First-principles data

compound; space group; case; functional; remark; result; expt.
ordered YPt2In0.5Ga1.5; P-4m2; Va_Ga (q = 0) (5-fold site), 30-site supercell; TM; -; near-Fermi-level density of states (DOS, window half-width ≈ 0.4 eV) 0.492 states/eV per atom; -
Cu2HgSnS4; Fmm2; -; PET-OMat-S (machine-learned potential); -; average volume per atom 22 A^3/atom; -
TiW; Pmmn; Va_W (q = 0) (next to 4 Ti and 4 W), 32-site supercell; r2SCAN+D3(BJ); -; near-Fermi-level density of states (DOS, window half-width ≈ 0.4 eV) 1.106 states/eV per atom; -
Ba2Si (001); Pnma; 19.9 Å thick film; r2SCAN; -; surface energy σ 0.4 J/m2; -
La3NiInSbS6; P1; far pair; PBEsol; doubtful: the reference from which the result counts may be unsound; energy change ΔE on forming the pair from isolated defects -2.541 eV; -
CuGeF6; P-1; neutral Cu-on-Ge antisite, 32-atom cell; r2SCAN; -; largest local magnetic moment (spin contribution) 1.188 μ_B; -
Sr3Sn12P2Se13; P1; far configuration; LDA; doubtful: it includes the strain energy of another functional's geometry; energy change ΔE on forming the pair from isolated defects 0.034 eV; -
BaTeO4 (001); P2_1/c; 20.3 Å thick film; MGGAC; -; VBM depth below vacuum 5.8 eV; -
B19 VPt (001); -; 14.2 Å thick film; PBEsol; -; work function Φ 5.1 eV; -
Rb2AgBiCl6 (100); I4/m; 14.6 Å thick film; SG4; -; VBM depth below vacuum 5.7 eV; -
Ta2NbW4; Cm; neutral W vacancy (site 3 of 4), 28-atom cell; HSE06; -; near-Fermi-level density of states (DOS, window half-width ≈ 0.4 eV) 0.613 states/eV per atom; -
Ni9HfTi8; P31m; -; MACE-MPA-0 (machine-learned potential); -; "single-crystal elastic constant C44 20.19 GPa; ω_max(Γ) of the simulation cell 246.3 1/cm; excess enthalpy over a mechanical mixture of P31m NiTi and P31m NiHf 11.08 meV per atom; Voigt-Reuss-Hill Poisson ratio ν_VRH 0.415; polycrystalline longitudinal elastic wave velocity v_l 4.815 km/s; transverse acoustic velocity v_T in polycrystalline form 1.832 km/s"; -
Ba2AuP (11-20); R-3m; 18.5 Å thick film; HSEsol+SOC; -; VBM depth below vacuum 3.5 eV; -
thortveitite-type In2Si2O7; -; Ag_In, 1/6 substitution; LDA+U; -; "total spin magnetic moment of the cell 2 μ_B; largest local magnetic moment (spin contribution) 0.731 μ_B"; -
La3NbBi5; P6_3/mcm; -; PBEsol; -; E_f -0.7 eV per atom; -
Pt8Al21; I4_1/a; -; r2SCAN; -; "lattice parameter along the a axis 12.96 Å; c 10.69 Å"; a = 12.961, c = 10.676 Å (powder X-ray diffraction)